{"compound": "Rh2O3", "space_group": "R-3c", "experiment": "a = 5.108, c = 13.87 Å (corundum, low-temperature modification), density 8.2 g/cm³ (hexagonal, 298 K)", "method": "GGA-PBE", "unit-cell parameter a [Å]": 5.176, "lattice parameter c [Å]": 14.02, "ρ [g/cc]": 7.774, "average nearest-neighbor distance [Å]": 2.050, "minimum distance from O to its nearest neighbors [Å]": 2.050, "maximum first-shell bond length around oxygen [Å]": 2.084}
{"compound": "VMoS4", "space_group": "#187", "system": "+3% isotropic strain within the (0001) plane", "method": "PBE+D3(BJ)", "unit-cell parameter a [Å]": 3.238, "lattice parameter c [Å]": 11.70, "ρ [g/cc]": 4.301, "average nearest-neighbor distance [Å]": 2.394, "minimum distance from V to its nearest neighbors [Å]": 2.369, "maximum first-shell bond length around vanadium [Å]": 2.369}
{"compound": "Bi2Pb3", "space_group": "#164", "method": "GGA-PBE", "unit-cell parameter a [Å]": 5.361, "lattice parameter c [Å]": 7.346, "ρ [g/cc]": 9.442, "average nearest-neighbor distance [Å]": 3.301}
{"compound": "GaScO3", "space_group": "#194", "system": "uniaxial [0001] strain of +1%", "method": "GGA-PBEsol", "unit-cell parameter a [Å]": 3.279, "lattice parameter c [Å]": 11.85, "ρ [g/cc]": 4.895, "average nearest-neighbor distance [Å]": 1.972, "minimum distance from Sc to its nearest neighbors [Å]": 2.138, "maximum first-shell bond length around scandium [Å]": 2.138}
{"compound": "MnTiSr2O6", "space_group": "#123", "method": "LDA", "remark": "not the ground state", "unit-cell parameter a [Å]": 3.815, "lattice parameter c [Å]": 7.567, "ρ [g/cc]": 5.639, "average nearest-neighbor distance [Å]": 2.038}
{"compound": "MnNa4N2S", "space_group": "#123", "method": "r²SCAN", "unit-cell parameter a [Å]": 3.710, "lattice parameter c [Å]": 8.758, "ρ [g/cc]": 2.850, "average nearest-neighbor distance [Å]": 2.266, "minimum distance from Na to its nearest neighbors [Å]": 2.384}
{"compound": "ZrCaO2I2", "space_group": "#99", "system": "under 2 GPa", "method": "PBE+D3(BJ)", "unit-cell parameter a [Å]": 3.780, "lattice parameter c [Å]": 8.767, "ρ [g/cc]": 5.529, "average nearest-neighbor distance [Å]": 2.504, "minimum distance from Ca to its nearest neighbors [Å]": 2.345, "maximum first-shell bond length around calcium [Å]": 2.345}
{"compound": "TiVCN", "space_group": "#160", "system": "uniaxial [0001] strain of -1.5%", "method": "LDA", "unit-cell parameter a [Å]": 2.936, "lattice parameter c [Å]": 14.18, "ρ [g/cc]": 5.874, "average nearest-neighbor distance [Å]": 2.053, "minimum distance from C to its nearest neighbors [Å]": 2.033, "maximum first-shell bond length around carbon [Å]": 2.081}
{"compound": "NaCl-type YAs", "experiment": "a = 5.786 Å (NaCl type), density 5.59 g/cm³ (cubic)", "method": "GGA-PBEsol", "unit-cell parameter a [Å]": 5.750, "ρ [g/cc]": 5.724, "average nearest-neighbor distance [Å]": 2.875}
{"compound": "Al2In5P2As5", "space_group": "#160", "system": "uniaxial [0001] strain of +2%", "method": "GGA-PBEsol", "unit-cell parameter a [Å]": 4.162, "lattice parameter c [Å]": 73.18, "ρ [g/cc]": 4.832, "average nearest-neighbor distance [Å]": 2.548, "minimum distance from As to its nearest neighbors [Å]": 2.475, "maximum first-shell bond length around arsenic [Å]": 2.671}
{"compound": "orthorhombic SnSe", "space_group": "#62", "system": "-1.2% isotropic strain within the (100) plane", "experiment": "SnSe (orthorhombic layered, Pnma): a = 4.19, b = 4.46, c = 11.57 Å (on the paper's own axes); unstrained SnSe (Pnma): density 6.18 g/cm³ (theoretical (fully dense) density)", "method": "rev-vdW-DF2", "unit-cell parameter a [Å]": 11.78, "b [Å]": 4.158, "lattice parameter c [Å]": 4.386, "ρ [g/cc]": 6.115, "average nearest-neighbor distance [Å]": 2.780, "minimum distance from Sn to its nearest neighbors [Å]": 2.780}
{"compound": "Li4AgF5", "space_group": "I4/mmm", "method": "GGA-PBEsol", "unit-cell parameter a [Å]": 3.141, "lattice parameter c [Å]": 21.37, "ρ [g/cc]": 3.634, "average nearest-neighbor distance [Å]": 1.950}
{"compound": "BaSrHf2O6", "space_group": "Fm-3m", "system": "+0.5% biaxial strain in the (111) plane", "method": "GGA-PBE", "unit-cell parameter a [Å]": 8.389, "ρ [g/cc]": 7.627, "average nearest-neighbor distance [Å]": 2.269, "minimum distance from Hf to its nearest neighbors [Å]": 2.097, "maximum first-shell bond length around hafnium [Å]": 2.097, "lattice strain Δd/d0 of the (111) planes [%]": -0.372}
{"compound": "Ga2InN3", "space_group": "#8", "method": "GGA-PBEsol", "unit-cell parameter a [Å]": 14.34, "b [Å]": 3.282, "lattice parameter c [Å]": 6.614, "ρ [g/cc]": 6.494, "average nearest-neighbor distance [Å]": 1.977, "interaxial angle β in the conventional cell [degrees]": 103.2}
{"compound": "RbLiTa2O6", "space_group": "Pmm2", "system": "+1% uniaxial strain along [100]", "method": "GGA-PBEsol", "unit-cell parameter a [Å]": 4.031, "b [Å]": 7.959, "lattice parameter c [Å]": 4.001, "ρ [g/cc]": 7.120, "average nearest-neighbor distance [Å]": 2.031, "minimum distance from Li to its nearest neighbors [Å]": 1.990}
{"compound": "CdCl2", "space_group": "#166", "system": "+2% isotropic strain within the (0001) plane", "experiment": "unstrained CdCl2 (C19, R-3m): a = 3.86, c = 17.5 Å; unstrained CdCl2 (R-3m): density 4.05 g/cm³ (given as relative density)", "method": "PBE+D3(BJ)", "unit-cell parameter a [Å]": 3.941, "lattice parameter c [Å]": 17.21, "ρ [g/cc]": 3.944, "average nearest-neighbor distance [Å]": 2.673, "minimum distance from Cd to its nearest neighbors [Å]": 2.673, "maximum first-shell bond length around cadmium [Å]": 2.673}
{"compound": "Ni4Mn3CaO12", "space_group": "#204", "method": "PBE+U", "unit-cell parameter a [Å]": 7.367}
{"compound": "SiO2", "space_group": "#1", "system": "-2% isotropic strain within the (001) plane", "experiment": "unstrained SiO2 (α-tridymite, triclinic (pseudo-orthorhombic), P1): density 2.281 g/cm³", "method": "GGA-PBEsol", "unit-cell parameter a [Å]": 4.839, "b [Å]": 6.968, "lattice parameter c [Å]": 7.224, "ρ [g/cc]": 1.971, "average nearest-neighbor distance [Å]": 1.619, "minimum distance from O to its nearest neighbors [Å]": 1.606}
{"compound": "MoReS2Te2", "space_group": "#156", "method": "PBE+D3(BJ)", "unit-cell parameter a [Å]": 3.276, "lattice parameter c [Å]": 12.84, "ρ [g/cc]": 8.370, "average nearest-neighbor distance [Å]": 2.503, "minimum distance from S to its nearest neighbors [Å]": 2.362, "maximum first-shell bond length around sulfur [Å]": 2.408}
{"compound": "GaLi3", "space_group": "#225", "system": "uniaxial [111] strain of +0.5%", "method": "GGA-PBE", "unit-cell parameter a [Å]": 6.389, "ρ [g/cc]": 2.306, "average nearest-neighbor distance [Å]": 2.763, "minimum distance from Ga to its nearest neighbors [Å]": 2.763, "maximum first-shell bond length around gallium [Å]": 2.776, "⟨ε⊥⟩ [%]": -0.064}
{"compound": "ordered Zr0.5Ti0.5VN2", "space_group": "#10", "system": "-2.4% isotropic strain within the (001) plane", "method": "r²SCAN", "remark": "doubtful", "unit-cell parameter a [Å]": 5.055, "b [Å]": 2.966, "lattice parameter c [Å]": 5.343, "ρ [g/cc]": 6.512, "average nearest-neighbor distance [Å]": 2.083, "minimum distance from Zr to its nearest neighbors [Å]": 2.184}
{"compound": "SnSi3C2Ge2", "space_group": "P3m1", "method": "GGA-PBEsol", "unit-cell parameter a [Å]": 3.142, "lattice parameter c [Å]": 14.62, "ρ [g/cc]": 4.945, "average nearest-neighbor distance [Å]": 2.169}
{"compound": "Mn2SnMoO7", "space_group": "Cm", "method": "LDA", "unit-cell parameter a [Å]": 6.686, "b [Å]": 8.550, "lattice parameter c [Å]": 5.299, "ρ [g/cc]": 4.935, "average nearest-neighbor distance [Å]": 1.884, "interaxial angle β in the conventional cell [degrees]": 104.1}
{"compound": "Cu3S2Se", "space_group": "#187", "method": "GGA-PBEsol", "unit-cell parameter a [Å]": 3.809, "lattice parameter c [Å]": 16.60, "ρ [g/cc]": 5.315, "average nearest-neighbor distance [Å]": 2.244}
{"compound": "Mo4WTa3N4", "space_group": "#99", "system": "-1.5% isotropic strain within the (001) plane", "method": "GGA-PBEsol", "unit-cell parameter a [Å]": 3.012, "lattice parameter c [Å]": 15.70, "ρ [g/cc]": 13.60, "average nearest-neighbor distance [Å]": 2.154, "minimum distance from W to its nearest neighbors [Å]": 2.153, "maximum first-shell bond length around tungsten [Å]": 2.219}
{"compound": "TiAl3-type Ga3Ta", "system": "under 6 GPa", "experiment": "Ga3Ta (I4/mmm) at ambient pressure: a = 3.79, c = 8.94 Å (diffraction)", "method": "GGA-PBE", "unit-cell parameter a [Å]": 3.788, "lattice parameter c [Å]": 8.631, "ρ [g/cc]": 10.46, "average nearest-neighbor distance [Å]": 2.679, "minimum distance from Ta to its nearest neighbors [Å]": 2.679, "maximum first-shell bond length around tantalum [Å]": 2.871}
{"compound": "Th2Zn", "space_group": "I4/mcm", "experiment": "a = 7.614, c = 5.658 Å (C16)", "method": "r²SCAN", "unit-cell parameter a [Å]": 7.656, "lattice parameter c [Å]": 5.509, "ρ [g/cc]": 10.89, "average nearest-neighbor distance [Å]": 3.049}
{"compound": "ordered In0.5Ga0.5Se", "space_group": "#187", "method": "r2SCAN+D3(BJ)", "unit-cell parameter a [Å]": 3.881, "lattice parameter c [Å]": 16.57, "ρ [g/cc]": 5.263, "average nearest-neighbor distance [Å]": 2.539, "minimum distance from Ga to its nearest neighbors [Å]": 2.435, "maximum first-shell bond length around gallium [Å]": 2.495}
{"compound": "GeSiO4", "space_group": "P21", "system": "-2.4% biaxial strain in the (100) plane", "method": "GGA-PBE", "unit-cell parameter a [Å]": 5.084, "b [Å]": 4.977, "lattice parameter c [Å]": 6.964, "ρ [g/cc]": 3.104, "lattice strain Δd/d0 of the (100) planes [%]": 0.397}
{"compound": "AlNiCoRu", "space_group": "#216", "method": "GGA-PBE", "unit-cell parameter a [Å]": 5.819, "ρ [g/cc]": 8.283, "average nearest-neighbor distance [Å]": 2.520}
{"compound": "C15 W2Hf", "space_group": "#227", "system": "uniaxial [111] strain of +1%", "experiment": "unstrained W2Hf (Cu2Mg type, Fd-3m): density 17.03 g/cm³; unstrained W2Hf (Fd-3m): a = 7.599 Å (diffraction)", "method": "GGA-PBE", "unit-cell parameter a [Å]": 7.629, "ρ [g/cc]": 16.34, "average nearest-neighbor distance [Å]": 2.844, "minimum distance from Hf to its nearest neighbors [Å]": 3.150, "maximum first-shell bond length around hafnium [Å]": 3.331, "⟨ε⊥⟩ [%]": -0.292}
{"compound": "V2SSe2", "space_group": "#164", "system": "under 2 GPa", "method": "PBE+D3(BJ)", "remark": "doubtful: the run may have ended in a false, metastable or unconverged electronic or spin state", "unit-cell parameter a [Å]": 3.467, "lattice parameter c [Å]": 9.776, "ρ [g/cc]": 4.762, "average nearest-neighbor distance [Å]": 2.262, "minimum distance from S to its nearest neighbors [Å]": 2.157, "maximum first-shell bond length around sulfur [Å]": 2.157}